Simulation summary

- rock-salt VN [Fm-3m]: rev-vdW-DF2 spin moment per V atom 0.00 Bohr magnetons
- Nb₂SnC MAX phase [P6₃/mmc]: LDA elastic stiffness coefficient c33 288 GPa, elastic stiffness coefficient c44 116 GPa, elastic stiffness coefficient c66 87.9 GPa
- PbO-type FeSe: LAK spin moment per Fe atom 3.26 Bohr magnetons
- C1b MnNiSb: r2SCAN formation enthalpy -0.38 eV per atom
- SbSeI [Pnma]: HSEsol (remark: without LO-TO splitting) highest phonon wavenumber at q = 0 (without LO–TO splitting) 227 1/cm [expt.: SbSeI (Pnma): highest zone-centre phonon 206 cm⁻¹ (film, Raman scattering)]
- SeO₂ [P4₂/mbc]: r2SCANh theoretical smallest direct band-gap energy Eg,dir 5.28 eV
- Th₃N₄ [R3̄m]: BLYP formation enthalpy -1.64 eV per atom [expt.: formation enthalpy -1315 kJ/mol, or -1.947 eV/atom (298 K)]
- Ru₃Sn₇ [Im3̄m]: optB88-vdW formation enthalpy -0.16 eV per atom
- ErPdBi [F-43m]: LDA polycrystalline shear modulus G 46.3 GPa, polycrystalline Young's modulus E 121 GPa, isotropic Poisson's ratio 0.301, elastic stiffness coefficient c11 159 GPa, elastic stiffness coefficient c12 72.0 GPa, elastic stiffness coefficient c13 72.0 GPa [expt.: Young's modulus 110 GPa (half-Heusler, polycrystal, PEM)]
- 2H-SnS₂: PBE+D3, under hydrostatic pressure B0 26 GPa [expt.: bulk modulus 27.9 GPa]
- demicheleite-(Br) (BiSBr) [Pnma]: PBE (remark: it relaxed far from the starting structure) mean atomic volume 32.1 Å^3/atom [expt.: volume 26.00 Å³/atom (diffraction)]
- KVO₃ [Pbcm]: r2SCAN (remark: of the electrons alone, at long wavelengths) refraction index 1.77, birefringence Δn 0.126 [expt.: refractive index 1.72 (at 589 nm, least principal value), size of the birefringence 0.142]
- WB₄ [P6₃/mmc]: HSE06+D3 polycrystalline shear modulus G 252 GPa, polycrystalline Young's modulus E 603 GPa, isotropic Poisson's ratio 0.196, elastic stiffness coefficient c11 631 GPa, elastic stiffness coefficient c12 139 GPa, elastic stiffness coefficient c13 103 GPa
- wakefieldite (YVO₄): r2SCANh mean atomic volume 13.2 Å^3/atom [expt.: volume 13.28 Å³/atom (diffraction)]
- ReCl₃ [R3̄m]: B3LYP (remark: it relaxed far from the starting structure) formation enthalpy -0.82 eV per atom [expt.: formation enthalpy -263.6 kJ/mol (hexagonal, 298 K)]
- Cu12Sb4S13 [I-43m]: rev-vdW-DF2 lattice parameter a 10.323 Å [expt.: a = 10.34 Å (tetrahedrite)]